Simulation summary

Q: What does r²SCAN give for CdK in P63/mmc?
A: The mean atomic volume is 36 A^3/atom.

Task: estimate the HSE06 result for ThY2CaO6 in P-3m1.
Answer: mean atomic volume 14 A^3/atom

Task: estimate the r2SCAN+rVV10 result for α-PbO in P4/nmm.
Answer: mean atomic volume 20 A^3/atom
In experiments on it, the volume is 19.64 Å³/atom (2 K, diffraction).

Task: estimate the r²SCAN result for BiCeNa3O5 in C2/m.
Answer: mean atomic volume 15 A^3/atom

Task: estimate the PBE result for Nb5ZrB4 in P4/m (no spin).
Answer: mean atomic volume 13 A^3/atom

Q: What does r²SCAN give for UCuBa2O6 in I4/m?
A: The mean atomic volume is 15 A^3/atom.

Q: What does r2SCAN+rVV10 give for TiCs2S6 in C2/c?
A: The mean atomic volume is 28 A^3/atom.

Q: What does r2SCAN+U give for trinickel tellurate (Ni3TeO6) in R3?
A: The mean atomic volume is 10 A^3/atom.
In the lab, it shows a volume of 10.37 Å³/atom (292 K, diffraction).

Q: What does r²SCAN give for Al2LaCa in Fm-3m?
A: The mean atomic volume is 27 A^3/atom.

Q: What does PBE give for spinel manganous ferrite?
A: The mean atomic volume is 11 A^3/atom.
In experiments on it, the volume is 10.96 Å³/atom (diffraction).

Task: estimate the r²SCAN result for AlYb2Ge2 in P4/mbm.
Answer: mean atomic volume 21 A^3/atom

Q: What does r²SCAN give for FeRu3 in P63/mmc?
A: The mean atomic volume is 13 A^3/atom.

Q: What does r2SCAN+U give for KAgV2O6 in C2/c?
A: The mean atomic volume is 15 A^3/atom.

Q: What does r²SCAN give for Hf9Re4Co in P63/mmc?
A: The mean atomic volume is 19 A^3/atom.

Task: estimate the r²SCAN result for AlNi4Mn3 in R-3m.
Answer: mean atomic volume 12 A^3/atom

Task: estimate the r²SCAN result for GaFe2Sc in I4/mmm.
Answer: mean atomic volume 15 A^3/atom

Q: What does r2SCAN+rVV10 give for NaH4BO4 in Pba2?
A: The mean atomic volume is 8 A^3/atom.
In the lab, NaH4BO4 (P21/c) shows a volume of 8.88 Å³/atom (diffraction).

Task: estimate the PBE result for ThAs2O7 in C2/c.
Answer: mean atomic volume 21 A^3/atom

Task: estimate the r2SCAN+rVV10 result for Al2Mg2SbSe5 in R-3m.
Answer: mean atomic volume 25 A^3/atom

Task: estimate the PBE result for WB6 in P63/mmc.
Answer: mean atomic volume 8 A^3/atom

Q: What does r2SCAN+rVV10 give for Li2VO2 in P-3m1?
A: The mean atomic volume is 9 A^3/atom.

Task: estimate the r2SCAN+rVV10 result for KSi2N3 in P21/c.
Answer: mean atomic volume 12 A^3/atom

Task: estimate the r²SCAN result for NiKO2 in P41212.
Answer: mean atomic volume 15 A^3/atom

Q: What does r²SCAN give for V2K2Br5F in Pmn21?
A: The mean atomic volume is 28 A^3/atom.

Q: What does r2SCAN+U give for NiLu2BaO5 in Pnma?
A: The mean atomic volume is 13 A^3/atom.
In experiments on it, the volume is 13.13 Å³/atom (diffraction).

Task: estimate the r²SCAN result for TlMg3Sm2 in R-3m.
Answer: mean atomic volume 26 A^3/atom

Q: What does r²SCAN give for RhBaAsH in P4/nmm?
A: The mean atomic volume is 21 A^3/atom.

Q: What does r2SCAN+U give for Ni3CdO6 in R3?
A: The mean atomic volume is 10 A^3/atom.

Q: What does r2SCAN+rVV10 give for K3As2F9 in R32?
A: The mean atomic volume is 19 A^3/atom.

Q: What does r²SCAN give for TiV2Mn2 in P4/nmm?
A: The mean atomic volume is 14 A^3/atom.

Task: estimate the r2SCAN+U result for Mo2FeO4 in C2/m.
Answer: mean atomic volume 12 A^3/atom

Q: What does r2SCAN+rVV10 give for PdSeS in Cc?
A: The mean atomic volume is 21 A^3/atom.